Calculated properties

PET-MAD-S 1.6 (machine-learned potential) predicts that orthorhombic Zr2TiCo2Si3 in Cmc21, #36 ((001) in-plane biaxial strain of +1%) has a volume of 15.1 Å³ per atom.
GGA-PBEsol predicts that Sc5Ag4Si in P4/mmm has a volume of 19.0 Å³ per atom.
PET-OMat-S (machine-learned potential) predicts that tetragonal magnesium scandium selenide (MgSc2Se4) in P-42m, #111 has an elastic constant C44 of 11.66 GPa, a Poisson's ratio (Hill average) of 0.338, a longitudinal speed of sound in a polycrystal of 3.283 km/s, a transverse speed of sound in a polycrystal of 1.623 km/s and an elastic Debye temperature of 174.9 K.
GGA-PBEsol predicts that monoclinic Lu4Te3S4 in C2/m, #12 has a theoretical band gap of 1.18 eV.
r²SCAN predicts that monoclinic AgZnBi in C2/m, #12 has a shortest distance from Bi to its first shell of neighbours of 2.881 Å and a longest distance from Bi to its first shell of neighbours of 3.834 Å.
GGA-PBEsol predicts that monoclinic Sr5N2Se2 in C2/m, #12 (external pressure of 2 GPa) has a theoretical smallest direct gap of 0.951 eV.
HSE06+D3 gives monoclinic CCl3F3Si in C2/m, #12 (external pressure of 2 GPa) a longest distance from F to its first shell of neighbours of 1.353 Å.
r²SCAN gives rhombohedral VMn3Se6 in R-3, #148 a magnetic moment of 1.40 μB per atom.
r²SCAN+D3(BJ) predicts that tetragonal carbon diselenide (CSe2) in P42/mnm, #136 (external pressure of 2 GPa) (remark: without LO-TO splitting) has a highest zone-center phonon of 1302 cm⁻¹.
HSEsol gives tetragonal PdAgZnAl in P42/mmc, #131 a theoretical band gap of 0.00 eV.
r²SCAN predicts that rhombohedral In4Al3PAs6 in R3m, #160 has an electron effective mass of 0.07 electron masses.
GGA-PBEsol gives hexagonal MoRu3Co2 in P-6m2, #187 a volume of 12.8 Å³ per atom.
GGA-PBEsol gives tetragonal Ti3Ru2Fe in P4/mmm, #123 (external pressure of 6 GPa) a density of states within about 0.2 eV of the Fermi level of 0.323 states/eV per atom.
mBEEF predicts that ZrRu5Si4 in P4/mmm (+3.38% shear strain between [001] and [100]) has a density of states within about 0.2 eV of the Fermi level of 0.353 states/eV per atom.
WC gives orthorhombic RhSbS in Pmn21, #31 (remark: doubtful: it includes the strain energy of another functional's geometry) a formation energy of -0.60 eV per atom.
r²SCAN gives Cr2AlC in R3m an elastic Debye temperature of 769.4 K. In experiments on Cr2AlC (P63/mmc), the Debye temperature is 644 K (polycrystal, from elastic constants, ultrasonic speeds of sound).